Calculated properties

In experiments on HfC (Fm-3m), the shear modulus is 179 GPa (ceramic, 298 K, self-bonded sintered compact) and the Young's modulus is 428 GPa (nanoindentation). With PBE, we obtain for zinc-blende HfC [F-43m] a G_VRH of 28.16 GPa, a Hill-averaged Young's modulus of 79.99 GPa, an elastic tensor component C11 of 179.6 GPa, an elastic tensor component C12 of 161.1 GPa and an elastic tensor component C44 of 56.72 GPa.

With PBE0@PBE, we obtain for P2SiWO8 [Pm] a calculated min. direct gap of 3.205 eV.

Calculations on SnSi2 [Imm2] with PET-MAD-S 1.6 (machine-learned potential) (remark: without LO-TO splitting) yield a top zone-centre optical mode of 468 cm-1.

Calculations on GaAlO3 [R-3c] (fixed InAlO3 cell) with r²SCAN yield a hole effective mass m_h* harmonically averaged over directions of 0.724 m_e.

Calculations on Hf4ZrCN4 [Imm2] (under biaxial strain of -2.4% in the (001) plane) with r²SCAN yield an a of 3.144 angstrom, a unit-cell edge length b of 4.441 angstrom, a unit cell dimension c of 16.36 angstrom, a calculated density of 12.70 g/cc, an average nearest-neighbor distance ⟨d_NN⟩ of 2.221 angstrom and a shortest C–X distance (X in the first shell) of 2.221 angstrom.

Calculations on Ba2ZrSnO6 [P4/mmm] (P4/mmm-type order, 67% pairs of dissimilar atoms) with PBEsol yield a relative energy vs. I4/m ordering of 8.076 meV per atom.

Calculations on SnGeTe2 [C2] with PBEsol yield an a of 7.484 angstrom, a unit-cell edge length b of 13.08 angstrom, a unit cell dimension c of 7.456 angstrom, a calculated density of 6.477 g/cc, an average nearest-neighbor distance ⟨d_NN⟩ of 2.921 angstrom and a cell angle beta (conventional cell) of 109.8 °.

Calculations on PtNiGeSi [Pm] (under biaxial strain of -2.4% in the (001) plane) with PBE yield a density of states within about 0.2 eV of the Fermi energy of 0.383 states/eV per atom, a strain energy per atom of 12.84 meV per atom and a mean in-plane stress (negative in compression) of -5.968 GPa.